First-principles data

[PBE] CuHgSBr (Pmma, no. 51), +3% equibiaxial strain in (100): volume = 25.7 Å³/atom; vs experiment: unstrained CuHgSBr (Pmma): volume 23.77 Å³/atom (diffraction)
[LDA] zincblende cadmium sulphide: volume = 23.7 Å³/atom; vs experiment: volume 24.81 Å³/atom (diffraction)
[MEAM (force field)] FeCoNi (P3m1, no. 156), +1% [0001] uniaxial strain: volume = 11.3 Å³/atom
[optB88-vdW] ordered WS0.75Se0.5Te0.75 (Pm, no. 6), -1.5% equibiaxial strain in (001): volume = 23.2 Å³/atom
[PBEsol] PdAu7 (Cmmm, no. 65), -2% [100] uniaxial strain: volume = 16.9 Å³/atom
[PET-OMat-S (machine-learned potential)] Hf2Nb3C2N3 (C2/m, no. 12): volume = 11.6 Å³/atom
[PBEsol] In3GaPAs3 (Pmm2), -0.75% uniaxial strain along [100]: volume = 26.0 Å³/atom
[PET-MAD-S 1.6 (machine-learned potential)] YSc4N5 (I4/m, no. 87): volume = 12.0 Å³/atom
[PBE+D3(BJ)] Mo2S2SeTe (P3m1): volume = 19.4 Å³/atom
[PBE] Ca4Pd4NiAs5 (Cmcm, no. 63): volume = 20.4 Å³/atom
[GFN1-xTB (tight binding)] ordered InSb0.25As0.75 (Pmm2, no. 25): volume = 29.6 Å³/atom
[PBEsol] ScZrIr4 (F-43m): volume = 16.4 Å³/atom
[PBEsol] ordered Mg0.5Zn0.5Te (P-4m2, no. 115): volume = 30.5 Å³/atom
[EAM (force field)] W3Re (P2/m, no. 10), +1% equibiaxial strain in (001): volume = 15.3 Å³/atom
[PBE] CrMnV2O8 (C2/m, no. 12), +0.5% equibiaxial strain in (001): volume = 12.2 Å³/atom
[MACE-MPA-0 (machine-learned potential)] ordered Sn0.5Ge0.5OS (Cmmm, no. 65), at 8 gigapascals: volume = 14.9 Å³/atom
[PBEsol] rocksalt thallium(I) bromide: volume = 35.2 Å³/atom; vs experiment: TlBr (Pm-3m): volume 31.52 Å³/atom (diffraction)
[MACE-MPA-0 (machine-learned potential)] Ba3Sn2 (P43212, no. 96): volume = 39.9 Å³/atom
[PBEsol] AgIn (P-6m2): volume = 19.9 Å³/atom
[MACE-MPA-0 (machine-learned potential)] SrPd2As2 (I4/mmm, no. 139), at 8 gigapascals: volume = 18.7 Å³/atom
[PBEsol] ordered Hf0.5Ti1.5CN (Pmm2, no. 25): volume = 10.2 Å³/atom
[GFN1-xTB (tight binding)] Ga2Al5As7 (C2, no. 5), C2 configuration, 52% heteroatomic pairs: volume = 22.3 Å³/atom
[PBE] PbHgZnTe3 (P3m1, no. 156): volume = 37.6 Å³/atom
[PBEsol] β-diantimony tetroxide: volume = 12.8 Å³/atom; vs experiment: volume 12.66 Å³/atom (diffraction)